Simulation summary

- strontium copper bromide (SrCuBr4) [I4/mcm]: DFT-HSE06 volume per atom 30 Å³/atom
- copper tin antimonide (Cu2SnSb) [P-6m2]: DFT-HSE06 volume per atom 19 Å³/atom
- Y3ScC2 [R-3m]: DFT-r2SCAN volume per atom 22 Å³/atom
- ZnS2C2O6F6 [R-3]: r²SCAN+D3(BJ) volume per atom 13 Å³/atom
- GaAl2BN4 [R3m]: DFT-r2SCAN volume per atom 10 Å³/atom
- AgFeI4 [I-4]: AM05 (remark: not the ground state) volume per atom 37 Å³/atom
- yttrium oxide (Y4O) [Pm-3m]: vdW-DF3-opt2 volume per atom 24 Å³/atom
- Na4Li2PSb [Amm2]: DFT-PBEsol volume per atom 24 Å³/atom
- Zr4Ta4HgAu3 intermetallic [I4mm]: DFT-HSE06 volume per atom 19 Å³/atom
- α-PbO2-type tin(IV) oxide [Pbcn]: vdW-DF3-opt2 volume per atom 12 Å³/atom [observed: SnO2 (P42/mnm): volume 11.91 Å³/atom (diffraction)]
- yttrium scandium sulfide (YSc2S3) [P-3m1]: MS1 volume per atom 19 Å³/atom
- Zr2CoNi intermetallic [P21/m]: DFT-HSE06 volume per atom 16 Å³/atom
- aluminum bismuth oxide (AlBiO4) [P3121]: DFT-r2SCAN volume per atom 15 Å³/atom
- lanthanum diselenide (LaSe2) [C2/m]: PET-OMAD-S (machine-learned potential) volume per atom 29 Å³/atom
- tetragonal barium dioxide [I4/mmm], +0.75% [110] uniaxial strain: DFT (LDA) volume per atom 16 Å³/atom [observed: unstrained BaO2 (I4/mmm): volume 16.33 Å³/atom (diffraction)]
- Li2SiSSe2 [Imm2]: MS0 volume per atom 21 Å³/atom
- NiLi intermetallic [Pm-3m]: MS2 volume per atom 10 Å³/atom
- PbHgSe2 [R3m]: r²SCAN+rVV10 volume per atom 32 Å³/atom
- Tl2PbI3Cl [Cm]: DFT-PBEsol volume per atom 42 Å³/atom
- MgLu2GeO6 [R3], -2.4% biaxial strain in the (0001) plane: DFT-r2SCAN volume per atom 11 Å³/atom
- Ba2Zn2Al intermetallic [C2/m]: DFT-PBEsol volume per atom 29 Å³/atom
- Mg4AuTl intermetallic [I422]: DFT-HSE06 volume per atom 23 Å³/atom
- BeCd3Se2Te2 [Pmm2]: DFT-r2SCAN volume per atom 29 Å³/atom
- CuAl intermetallic [P4/mmm]: DFT-PBEsol volume per atom 13 Å³/atom [observed: CuAl (C2/m): volume 14.03 Å³/atom (diffraction)]
- barium lead tin sulfide (Ba3Pb2SnS6) [C2]: DFT-PBEsol volume per atom 29 Å³/atom
- chalcopyrite ZnGeSb2, under biaxial strain of +1.5% in the (001) plane: DFT-PBEsol volume per atom 28 Å³/atom
- Ca2NI [P63/mmc], under biaxial strain of +1% in the (10-10) plane: DFT (LDA) volume per atom 22 Å³/atom
- potassium calcium bismuth iodide (KCaBiI6) [P312], under biaxial strain of +1.6% in the (0001) plane: DFT-PBEsol volume per atom 46 Å³/atom
- manganese iron hafnium antimonide (MnFe2Hf3Sb6) [P-31m]: SevenNet-0 (machine-learned potential) (remark: doubtful: it relaxed to a cell whose proportions differ from the given one's by over 8%) volume per atom 21 Å³/atom
- magnesium zinc sulfide (MgZn2S3) [P-4m2]: DFT-r2SCAN volume per atom 21 Å³/atom
- B3N2P [Imm2], under biaxial strain of +2.4% in the (100) plane: AM05 volume per atom 8 Å³/atom
- Y2ScCu3 intermetallic [P4/mmm]: BEEF-vdW volume per atom 20 Å³/atom